Calculated properties

According to PBE, trigonal InCuAg (space group P3m1) has a cell volume per atom of 17.9 Å^3/atom.
According to MACE-MPA-0 (machine-learned potential), monoclinic InCdS2Cl (space group P2/m) has a cell volume per atom of 25.1 Å^3/atom.
When CuO (C2/c) at ambient pressure is measured, the volume is 9.85 Å³/atom (diffraction). According to LDA, hexagonal cupric oxide (CuO) (space group P63/mmc) (at 0.5 GPa) (remark: doubtful: it relaxed to a cell whose proportions differ from the given one's by over 8%) has a cell volume per atom of 11.1 Å^3/atom.
At the optB88-vdW level, rhombohedral PtSiCSn (space group R3m) (at 16 GPa) shows a cell volume per atom of 14.4 Å^3/atom.
At the EAM (force field) level, hexagonal Al5W (space group P6322) (+0.8% uniaxial strain along [0001]) shows a cell volume per atom of 17.0 Å^3/atom.
When Co (P63/mmc) is measured, the volume is 11.08 Å³/atom (diffraction). At the PBE level, α-cobalt shows a cell volume per atom of 10.8 Å^3/atom.
According to PBEsol, In2GaP2As (space group Imm2) has a cell volume per atom of 24.4 Å^3/atom.
At the PBEsol level, trigonal ZnMg2O3 (space group P3m1) (-1.6% biaxial strain in the (0001) plane) shows a cell volume per atom of 11.7 Å^3/atom.
When Au2Th (P6/mmm) at ambient pressure is measured, the volume is 22.06 Å³/atom (diffraction). According to PBEsol, hexagonal Au2Th (space group P6/mmm) (at 3 GPa) has a cell volume per atom of 21.4 Å^3/atom.
At the r²SCAN level, Pt2Ru2GeSi3 (space group Pm) (+3% biaxial strain in the (001) plane) shows a cell volume per atom of 15.0 Å^3/atom.
At the LDA level, MoSiC2 (space group P-4m2) (+3% biaxial strain in the (001) plane) shows a cell volume per atom of 11.9 Å^3/atom.
At the PET-OMat-S (machine-learned potential) level, tetragonal CuBa2TeSe6 (space group I4/m) shows a cell volume per atom of 29.3 Å^3/atom.